DFT results

N12 gives Pt7SbS8 in P1 (far pair) (remark: doubtful: it includes the strain energy of another functional's geometry) an interaction energy of the pair (negative for attraction) of 0.651 eV. DFT-HSE06 gives the (110) face of NbRh in P21/m (9.5 Å thick layer) a work function of 4.25 eV. DFT-PBEsol predicts that a tin-on-germanium substitution (SnGe) (9-fold site) in Y5Ge6 in Cmmm (substituted fraction x = 1/18) has a substitution energy of 0.47 eV. r2SCAN+SOC predicts that neutral antisite gold on the platinum sublattice (AuPt) (next to 2 Au and 10 Pt) in Pt8Au in I4/mmm (supercell of 27 atoms) has a density of states within about 0.4 eV of the Fermi level of 1.214 states/eV per atom. mTASK gives Ta2WMoC4 in P3m1 a density of states within about 0.4 eV of the Fermi level of 0.424 states/eV per atom. DFT-PBEsol predicts that Cs2RuF2I3Br in Fmm2 has a computed band gap of 0.28 eV. DFT (LDA) gives the (10-11) face of Ti in P6/mmm (15.9 Å thick layer) (remark: doubtful: it includes the strain energy of another functional's geometry) a surface energy of 2.33 J/m². In experiments on Ti (phase not stated), the mean surface energy is 1.69 J/m² (at the melting point). HSE06+D3(BJ) predicts that Sn3Pt2S8Se2 in P3m1 has a computed widest gap near the Fermi level of 0.951 eV and a computed gap between filled and empty levels of 0.951 eV. DFT-HSE06 gives Cd4HgS4Se in P1 a computed widest gap near the Fermi level of 1.471 eV and a computed gap between filled and empty levels of 1.471 eV. r2SCAN+SOC gives the (001) face of Hf5C4N in I4/m (4.6 Å thick layer) a density of states within about 0.2 eV of the Fermi level of 0.242 states/eV per atom. DFT-HSE06 gives Ni4PdAlGa2 in P4/mmm a density of states within about 0.4 eV of the Fermi level of 0.276 states/eV per atom. DFT-PBEsol predicts that the (001) face of Mo5Al3 in I4/mcm (4.4 Å thick layer) has a density of states within about 0.2 eV of the Fermi level of 0.986 states/eV per atom. optB88-vdW predicts that a neutral Au vacancy (site 4 of 5) in Sr2Au7Zn in P-4m2 (30-atom cell, from the pure elements) (remark: doubtful: it includes the strain energy of another functional's geometry) has a defect formation energy of 0.48 eV. HSEsol predicts that a phosphorus-on-selenium substitution (PSe) in Pd8Zn2Se in P4/mmm (substituted fraction x = 1/4) has a density of states within about 0.4 eV of the Fermi level of 0.418 states/eV per atom. BLYP predicts that the neutral oxygen interstitial (O(i)) in Pd5Cu4 in I4/mmm (Cu-rich case, periodic cell with 27 atoms) (remark: doubtful: it includes the strain energy of another functional's geometry) has a defect formation energy of 0.78 eV. HISS gives Ni2Mo3O8 in P63mc a computed gap between filled and empty levels of 3.350 eV and a largest spin moment on one atom of 1.760 μB. Measurements on Ni2Mo3O8 (P63mc) find an ordered moment of 1.1 μB (hexagonal, polar honeycomb M2Mo3O8 type, single crystal, for Ni, 2 K, single-crystal neutron diffraction). DFT-PBEsol gives BaMgAg in P4/nmm a density of states within about 0.4 eV of the Fermi level of 0.780 states/eV per atom. DFT-PBEsol gives neutral antisite yttrium on the iodine sublattice (YI) (site 3 of 5) in Y6CoI10 in P-1 (supercell of 34 atoms) a net spin moment of the cell of 0.000 μB and a largest spin moment on one atom of 0.027 μB. DFT-r2SCAN predicts that a neutral N vacancy (site 3 of 3) in Hf5TiN5 in C2/m (33-atom cell) has a mean outward shift of the defect site's first shell of neighbours of 0.024 Å and a largest shift of a host atom of 0.071 Å. BLYP gives the (100) surface of La5NS4 in R-3m (13.6 Å film) a density of states within about 0.2 eV of the Fermi level of 0.594 states/eV per atom. DFT-r2SCAN gives the (100) face of V7Sn in I4/mmm (4.3 Å thick layer) a work function of 4.34 eV. DFT-PBEsol gives the neutral nitrogen vacancy (VN) in Nb3SiN in Cmcm (30-atom supercell, referenced to the pure elements) a defect formation energy of 2.65 eV. r2SCAN+D3(BJ) predicts that a 2D slab of Zr3TiSe2Te6 in P2/m (number of layers: 1) has a density of states within about 0.2 eV of the Fermi level of 0.264 states/eV per atom. HISS gives a (11-20) film of Ni2CuIn2 (about 8 Å thick (on the ordered crystal's own axes)) a density of states within about 0.2 eV of the Fermi level of 0.422 states/eV per atom. DFT-HSE06 predicts that the neutral oxygen interstitial (O(i)) in Cd5S2Se3 in C2 (supercell of 40 atoms) has a largest shift of a host atom of 0.625 Å. PET-MAD-S 1.6 (machine-learned potential) predicts that Y8P4Te3Se in Imm2 has an energy of formation of -1.86 eV per atom. DFT-r2SCAN predicts that the (001) face of PtCu5Zn6 in Immm (11.5 Å thick layer) has a density of states within about 0.2 eV of the Fermi level of 0.290 states/eV per atom. DFT-r2SCAN gives neutral antisite aluminum on the copper sublattice (AlCu) in Ag2CuAl2 in Imm2 (supercell of 35 atoms) a mean outward shift of the defect site's first shell of neighbours of 0.029 Å and a largest shift of a host atom of 0.074 Å. BEEF-vdW gives a neutral Ge interstitial in SrAg2GaGe in I4mm (25-atom cell, from the pure elements) (remark: doubtful: it includes the strain energy of another functional's geometry) a defect formation energy of 2.07 eV. HISS gives the (100) surface of BaZnO2 in Pna21 (9.5 Å film) an electron affinity of 0.67 eV. DFT-r2SCAN gives TiNb5 in Cmmm a density of states within about 0.2 eV of the Fermi level of 1.461 states/eV per atom. DFT-PBEsol predicts that As substituting for Al in τ-MnAl in P4/mmm (1 in 16) has a density of states within about 0.4 eV of the Fermi level of 0.589 states/eV per atom, a spin polarisation near the Fermi level of -40.19 % and a largest spin moment on one atom of 2.256 μB.